Computed values

[DFT-PBEsol] Si2CGe [I-42d], -0.75% biaxial strain in the (100) plane (remark: without LO-TO splitting): top optical phonon = 714 cm-1
[PET-MAD-S 1.6+D3(BJ) (machine-learned potential)] Cd2Hg2SeTe3 [Cm] (remark: without LO-TO splitting): top optical phonon = 164 cm-1
[DFT-PBEsol] Mg3Hg3Se2Te4 [P3m1] (remark: without LO-TO splitting): top optical phonon = 280 cm-1
[DFT-PBE] wurtzite CdS, pressurized to 3 GPa (remark: without LO-TO splitting): top optical phonon = 302 cm-1; vs measured: CdS (F-43m): highest zone-centre phonon 246 cm⁻¹ (film, 4.1 nm, 100 K, in situ resonant Raman)
[rigid-ion Morse (force field)] rutile SnO2 [P4_2/mnm], ε_biax = +1.2% in the (110) plane (remark: without LO-TO splitting): top optical phonon = 838 cm-1; vs measured: unstrained SnO2 (P42/mnm): highest zone-centre phonon 781 cm⁻¹ (Raman)
[DFT-PBEsol] ZrB2 [P6/mmm], on the lattice of TaB2 (remark: without LO-TO splitting): top optical phonon = 863 cm-1
[GFN1-xTB (tight binding)] ordered Si0.75Ge0.25 [P-4m2] (remark: without LO-TO splitting): top optical phonon = 436 cm-1; vs measured: Si0.75Ge0.25 (diamond-type random alloy, Fd-3m): highest zone-centre phonon 502 cm⁻¹ (film, 300 K, Raman scattering)
[DFT-r2SCAN] TlGaF4 [I-4m2] (remark: without LO-TO splitting): top optical phonon = 609 cm-1
[MACE-MPA-0+D3(BJ) (machine-learned potential)] K2Hg2PSb [P-6m2] (remark: without LO-TO splitting): top optical phonon = 179 cm-1
[EAM (force field)] Fe3Co2Pd [P-3m1] (remark: without LO-TO splitting): top optical phonon = 287 cm-1
[PET-OMat-S (machine-learned potential)] BaB6 [Pm-3m], ε_biax = +1.5% in the (111) plane (remark: without LO-TO splitting): top optical phonon = 1048 cm-1
[PET-OMAD-S (machine-learned potential)] TaNbC2 [P-6m2] (remark: without LO-TO splitting): top optical phonon = 656 cm-1